First-principles data

Q: What does PBEsol give for tungsten phosphide (space group P6_3mc)?
A: The electronic density of states near the Fermi level (within about 0.4 eV) is 0.705 states/eV per atom.

Q: What does PBEsol+U give for the point defect Mn_Ni^0 (site 2 of 2) in Ni6MnO8 (space group R-3m) (30 atoms/cell) (remark: doubtful)?
A: The net μ_spin per cell is 3 Bohr magnetons.

In experiments on TiO2 (P42/mnm), the volume is 10.41 Å³/atom (diffraction).
Task: estimate the PBE result for titanium dioxide (space group P3_121).
Answer: atomic volume 20.2 Å³ per atom

Task: estimate the PBEsol result for fluorite-type Al2Cu (110) (6.1 Å thick film).
Answer: average distance from each atom to its closest neighbor 2.466 Å, vertical distance between the film's topmost and bottommost nuclei 4.021 Å and minimum atomic pair distance r_min 2.465 Å

Task: estimate the PBEsol+D3(BJ)-ATM result for the point defect V_Se^0 in a sheet of hafnium diselenide (36 atoms/cell) (remark: doubtful).
Answer: net μ_spin per cell 0.000 Bohr magnetons

Task: estimate the PBE+D3(BJ) result for CuPt-ordered In2PAs (11-20) (8.5 Å thick film).
Answer: theoretical Eg^dir 1.249 eV

Task: estimate the PBE result for the point defect As_In^0 (site 3 of 3) in In3AlAs4 (space group R3m) (32 atoms/cell).
Answer: theoretical energy of the lowest unoccupied state relative to the highest occupied state 0.000 eV

Q: What does PBEsol give for Ba2ZrTiO6 (space group Amm2)?
A: The unit-cell parameter a is 8.087 Å, the b is 5.850 Å and the unit-cell parameter c is 5.886 Å.

Q: What does HSE06 give for ScAlN2 (space group P3m1)?
A: The theoretical Eg^dir is 4.523 eV.

Q: What does PBE+D3(BJ) give for Al substituting for W in Mo2WS5Se (space group P3m1) (1 in 4)?
A: The unit-cell parameter a is 3.198 Å, the unit-cell parameter c is 17.94 Å, the mean dopant-site bond length (CN = 6) is 2.398 Å and the relative change in mean atomic volume is 0.267 %.

Q: What does PET-OMat-S (machine-learned potential) give for the (100) surface of Mn2Sb (space group P4/nmm) (9.7 Å film) (remark: not the ground state; doubtful: the cells may differ in a second way, such as a distortion that only some of them made, so their differences needn't come from the stated change)?
A: The γ_surf is 1.07 J/m2.

Task: estimate the r²SCAN result for Mn3Sn (0001) (space group P6_3/mmc) (8.5 Å thick film) (remark: doubtful).
Answer: electron work function 4.25 eV

Q: What does PBEsol give for a two-dimensional (2D) nanosheet of MgMnZn2Cl8 (remark: doubtful: it includes the strain energy of another functional's geometry)?
A: The mixing energy relative to isostructural MnZnCl4 and MgZnCl4 sheets is -0.321 meV per atom.

Q: What does PBE+D3(BJ) give for a two-dimensional (2D) nanosheet of Sb4S3Te3 (space group Cm) (number of layers: 2)?
A: The cleavage energy Ecl is 0.50 J/m2.

Task: estimate the PBEsol result for the point defect V_Ge^0 (site 2 of 2) in Si4Ge3C (space group P-42m) (biaxial ε∥ = -3% on (001), 32 atoms/cell).
Answer: electronic density of states near the Fermi level (within about 0.4 eV) 0.259 states/eV per atom

Task: estimate the HSE06 result for a two-dimensional (2D) nanosheet of Zr2SnPtSe8 (remark: doubtful: it includes the strain energy of another functional's geometry).
Answer: mixing energy relative to isostructural ZrSnSe4 and ZrPtSe4 sheets -9.318 meV per atom

Task: estimate the PBE+D3(BJ) result for a slab model of the (11-20) surface of CdSnSb2 (~7 Å thick, indexed on the ordered crystal's axes) (remark: doubtful: the k-mesh, or the interpolation on it, may be too coarse).
Answer: electronic density of states near the Fermi level (within about 0.2 eV) 0.538 states/eV per atom

Task: estimate the rev-vdW-DF2 result for a neutral Se-on-Mo antisite in TaMoS2Se2 (space group P-6m2) (24-atom cell).
Answer: electronic density of states near the Fermi level (within about 0.4 eV) 0.520 states/eV per atom

Task: estimate the BLYP result for MnFe6 (space group C2/m).
Answer: magnetic moment 1.95 μ_B/atom

Q: What does PBE give for Co substituting for Pt (site 2 of 2) in PdPt3Si4 (space group Amm2) (8.33% Co)?
A: The electronic density of states near the Fermi level (within about 0.4 eV) is 0.144 states/eV per atom.

Task: estimate the PBEsol result for the point defect As_Ga^0 in In3GaPAs3 (space group R3m) (32 atoms/cell) (remark: doubtful).
Answer: net μ_spin per cell 0.166 Bohr magnetons and highest spin magnetic moment among all atomic sites 0.023 Bohr magnetons

Task: estimate the HSE06@PBE result for Ga2S2Se (100) (space group Imm2) (7.5 Å thick film).
Answer: theoretical band-gap energy 3.21 eV

Task: estimate the optB88-vdW result for the point defect W_Mo in NbMoSe4 (space group P-6m2) (1/4 substitution).
Answer: electronic density of states near the Fermi level (within about 0.4 eV) 0.397 states/eV per atom

Q: What does HSE06@PBE give for Li4PbSe2I2 (space group P4/mmm)?
A: The theoretical widest gap in the density of states around EF is 1.483 eV and the theoretical energy of the lowest unoccupied state relative to the highest occupied state is 1.483 eV.

Task: estimate the LDA result for PtAgMg (space group Imma).
Answer: atomic volume 17.3 Å³ per atom

Task: estimate the LDA result for BiSbP2O8 (space group Pm).
Answer: theoretical band-gap energy 3.59 eV

Q: What does PBE give for Al6SbPAs4 (space group Cm)?
A: The unit-cell parameter a is 7.063 Å, the b is 12.26 Å, the unit-cell parameter c is 4.087 Å, the mass density is 3.532 g/cm^3, the average distance from each atom to its closest neighbor is 2.461 Å and the mean separation ⟨d⟩ between phosphorus and its 4 closest neighbors is 2.419 Å.

Q: What does PBE+D3(BJ) give for WMoO4 (space group Cm)?
A: The B0 is 108 GPa.

Q: What does PBE give for Zn substituting for Ga (site 1 of 4) in a sheet of In2Ga4SeS5 (1 in 12)?
A: The net μ_spin per cell is 1 Bohr magnetons and the highest spin magnetic moment among all atomic sites is 0.087 Bohr magnetons.

Q: What does HSE06@PBE give for theta-alumina (100) (11.6 Å thick film)?
A: The E_vac − E_VBM is 8.31 eV.

Task: estimate the r²SCAN result for the (100) surface of BaIn4 (space group I4/mmm) (7.4 Å film).
Answer: electronic density of states near the Fermi level (within about 0.2 eV) 0.678 states/eV per atom

Q: What does r²SCAN give for titanium monosilicide (space group Fm-3m)?
A: The electronic density of states near the Fermi level (within about 0.2 eV) is 0.246 states/eV per atom and the avg. Fermi velocity vF is 3.702 10⁵ m/s.